Computed values

BaMg2P2 in P-3m1, +2.4% biaxial strain in the (10-10) plane, other dimensions held
functional: PBE
strain energy: 10.85 meV atom⁻¹
direction-averaged in-plane stress σip (positive for tension): 2.723 GPa

Nb2AsP in Imm2
functional: WC
remark: doubtful
near-Fermi-level density of states (DOS, window half-width ≈ 0.2 eV): 0.175 states/eV per atom

ordered W₀.₂₅Mo₀.₇₅S₂, nanosheet, uniaxially strained by +4.5% along a shortest lattice vector
functional: HSE06@PBE
calculated Eg^dir: 1.998 eV

Pt
functional: r²SCAN
bulk elastic modulus: 275 GPa
expt.: bulk modulus = 278.3 GPa (300 K)

As₂MgO₇Zn in No. 5
functional: PBEsol
ΔHf: -1.65 eV atom⁻¹

zincblende CdSe
functional: PBE
bulk elastic modulus: 45 GPa
expt.: CdSe (P63mc): bulk modulus = 53 GPa

ordered Sn₀.₇₅Ge₀.₂₅S₂, nanosheet, uniaxial Δa/a0 = +3% at fixed transverse dimensions, with a the shortest lattice vector
functional: r²SCAN
electron affinity χ: 5.61 eV

Bi2SeTe2, sheet
functional: PBE0@PBE
calculated Eg^dir: 2.257 eV

ordered PtGe₀.₅Si₀.₅ in No. 26, +2.25% shear deformation between [001] and [100]
functional: PBE
near-Fermi-level density of states (DOS, window half-width ≈ 0.2 eV): 0.232 states/eV per atom

BrClNi, nanosheet
functional: HSE06
remark: doubtful
electron affinity χ: 3.69 eV

InNi₂Sb in No. 31, uniaxially strained by -1.5% along [001]
functional: CHGNet 0.3.0 (machine-learned potential)
strain energy: 0.298 meV atom⁻¹
tension-positive uniaxial stress: -0.398 GPa

CuCdZn4O6 in Cm
functional: HSE06
largest atomic spin magnetic moment: 0.772 μB

GaAlNAs in Pmm2
functional: PBEsol
volume: 16.0 Å^3/atom

fluorite CeO₂
functional: PBE
length of lattice vector a: 5.464 angstrom
density ρ: 7.009 g cm⁻³
average nearest-neighbour interatomic distance: 2.366 angstrom
expt.: a = 5.409 Å (polycrystal, Powder X-ray diffraction), density = 7.3 g/cm³ (approximate)

Mo₂W in No. 69
functional: PBE
length of lattice vector a: 3.170 angstrom
b lattice parameter: 4.482 angstrom
lattice constant c: 13.46 angstrom
density ρ: 13.05 g cm⁻³
average nearest-neighbour interatomic distance: 2.743 angstrom
minimum distance from W to its nearest neighbors: 2.745 angstrom

zincblende CoN, uniaxially strained by -2.4% along [111]
functional: PBE
remark: without LO-TO splitting
highest Γ-point phonon frequency: 630 1/cm

CoPt2Ni in Cmmm, -1% biaxial strain in the (010) plane
functional: PBE
near-Fermi-level density of states (DOS, window half-width ≈ 0.2 eV): 1.263 states/eV per atom
Fermi velocity averaged over the Fermi surface: 3.004 10⁵ m/s
spin polarization P close to the Fermi level: -65.70 %
largest atomic spin magnetic moment: 1.928 μB
strain energy: 2.338 meV atom⁻¹
direction-averaged in-plane stress σip (positive for tension): -3.044 GPa

CaHgZnO3 in Cm, at 8 GPa
functional: PBEsol
remark: doubtful
near-Fermi-level density of states (DOS, window half-width ≈ 0.2 eV): 0.040 states/eV per atom

As₃B₂In in No. 42
functional: rev-vdW-DF2
density ρ: 4.714 g cm⁻³
average nearest-neighbour interatomic distance: 2.060 angstrom
length of lattice vector a: 7.104 angstrom
b lattice parameter: 11.20 angstrom
lattice constant c: 6.395 angstrom
average As-site bond length (2 nearest neighbors): 1.983 angstrom

I₂Sn in No. 166
functional: r2SCAN+rVV10
volume: 40.7 Å^3/atom

Hf₂N₄TiV in No. 65
functional: PET-OMat-S (machine-learned potential)
bulk elastic modulus: 246 GPa

AsSSe₂Tl₃ in No. 8, uniaxially strained by +1.6% along [001]
functional: LDA
strain energy: 0.562 meV atom⁻¹
tension-positive uniaxial stress: 0.425 GPa

ordered InSe₀.₅S₀.₅, nanosheet, in-plane strain: +1.2%, biaxial
functional: BLYP
remark: doubtful
IP: 5.92 eV

ordered Mg₀.₅Hg₀.₅S in No. 115, under biaxial strain of -3.6% in the (001) plane
functional: PBEsol
relative change in the (001) interplanar spacing: 5.502 %

FeLaO₆Sc₂ in No. 146
functional: r²SCAN
magnetization M: 0.50 μB per atom

rocksalt AgCl, uniaxially strained by +1.6% along [001]
functional: GW (G₀W₀@PBE)
calculated energy band gap: 2.33 eV
expt.: unstrained AgCl (Fm-3m): band gap = 3.2 eV (indirect)

ordered Ge₀.₈₇₅Si₀.₁₂₅ in No. 156
functional: LDA
lowest optical phonon frequency at Γ (imaginary shown as negative): 51.82 1/cm

ordered Zr₀.₅Ti₀.₅O₂ in No. 11, at 15 GPa
functional: PBEsol
remark: doubtful
orientationally averaged effective hole mass (harmonic average): 1.146 m_0

Br₂Li₄Se₂Sr in No. 123, uniaxially strained by +0.75% along [110]
functional: HSE06@PBE
calculated energy band gap: 3.68 eV

Cd₇SSe₃Te₃ in No. 8
functional: vdW-DF-cx
remark: doubtful: it includes the strain energy of another functional's geometry
ΔHf: -0.42 eV atom⁻¹

NbWMo2S8 in Pmm2
functional: PBE+D3(BJ)
ΔHf: -1.03 eV atom⁻¹

HfNW in No. 8
functional: LDA
near-Fermi-level density of states (DOS, window half-width ≈ 0.2 eV): 0.311 states/eV per atom